Computed values

We ran HSE06 on 27R-carborundum (under uniaxial strain of +1.5% in the [1-100] direction) and found that its computed VBM–CBM gap is 2.82 eV. In experiments on unstrained SiC (3C), the band gap is 2.3 eV (indirect; same value listed for 0 K and room temperature).
When Sr3Zn3BiAs2H3 [R3, #146] is calculated with HSE06, the computed VBM–CBM gap is 1.82 eV.
When Ca2Pt2Ga [Immm] is calculated with AM05 (remark: doubtful: it includes the strain energy of another functional's geometry), the enthalpy of formation is -0.88 eV/atom.
When CuRhO2 [P6_3/mmc, #194] is calculated with PBEsol (remark: without LO-TO splitting), the highest phonon wavenumber at q = 0 (without LO–TO splitting) is 692 cm-1.
We ran HSE06 on V2MoPd [P4/mmm] and found that its Debye temperature from elastic wave velocities is 365.4 K.
When Zn5SeTe4 [R3m, #160] is calculated with rev-vdW-DF2, the computed VBM–CBM gap is 0.60 eV.
We ran TASK on In2AlBN4 [I-4] and found that its computed VBM–CBM gap is 2.20 eV.
We ran PBEsol on Ba2TiPtO6 [Fm-3m, #225] (remark: doubtful) and found that its mh* (harmonic average over directions) is 1.936 m₀.
When AgInI4 [I-4, #82] is calculated with PBEsol, the volume per atom is 40.3 Å3/atom.
When Hf3C2 [P-3m1, #164] (same cell size and shape as Sc3C2) is calculated with HSE06, the softest optical mode frequency at q = 0 (negative if unstable) is 77.60 cm-1.
When AsSeBr [P3m1] (on the lattice of AsSeCl) is calculated with HSE06+D3(BJ), the computed VBM–CBM gap is 1.38 eV.
We ran PBEsol on BaCu2Ni [R3m, #160] and found that its single-crystal elastic constant C13 is 21.55 GPa, its single-crystal elastic constant C33 is 104.6 GPa, its single-crystal elastic constant C44 is 8.58 GPa, its intraband plasma frequency ωp (isotropic average) is 4.626 eV, its in-plane Drude plasma frequency is 5.329 eV and its Drude plasma frequency for light polarized along c is 2.723 eV.
We ran MACE-MPA-0+D3(BJ) (machine-learned potential) on γ-CuBr [F-43m] (at 0.5 GPa) and found that its volume per atom is 22.1 Å3/atom. As measured, CuBr (F-43m) at ambient pressure has a volume of 23.03 Å³/atom (diffraction).
We ran PBEsol on Ba2AgAs [R-3m, #166] and found that its mh* (harmonic average over directions) is 1.371 m₀, its VRH shear modulus G is 11.74 GPa, its Hill Young's modulus EH is 30.06 GPa, its single-crystal elastic constant C11 is 43.18 GPa and its single-crystal elastic constant C12 is 14.13 GPa.
When barium aluminum tantalate [Fm-3m, #225] is calculated with DD-r2SCANH, the computed VBM–CBM gap is 6.07 eV.
We ran r2SCAN on In4NAs2Bi [I-4, #82] (remark: without LO-TO splitting) and found that its highest phonon wavenumber at q = 0 (without LO–TO splitting) is 449 cm-1.
When Fr2PdH6 [Fm-3m, #225] (under 4 GPa pressure) is calculated with r2SCAN, the computed minimum direct band gap is 3.460 eV.
When Sc2MgSe4 [R3m, #160] is calculated with HSE06, the volume per atom is 26.2 Å3/atom.
We ran SevenNet-l3i5 (machine-learned potential) on Au2AgCuIn2 [P-4m2, #115] and found that its enthalpy of formation is -0.03 eV/atom.
We ran PBEsol on LaPt4Al3 [R-3m, #166] and found that its electronic density of states near the Fermi level (within about 0.2 eV) is 0.288 states/eV per atom.
When MgHfN2 [I4_1/amd, #141] is calculated with HSE12, the computed minimum direct band gap is 2.112 eV.
When NbPd6Zn [P4/mmm, #123] is calculated with HSE06, the computed VBM–CBM gap is 0.00 eV.
When Cd3STe2 [P63mc] is calculated with PBEsol, the volume per atom is 30.8 Å3/atom.
When Al2B3N5 [I-4m2, #119] is calculated with PBEsol (remark: without LO-TO splitting), the highest phonon wavenumber at q = 0 (without LO–TO splitting) is 1118 cm-1.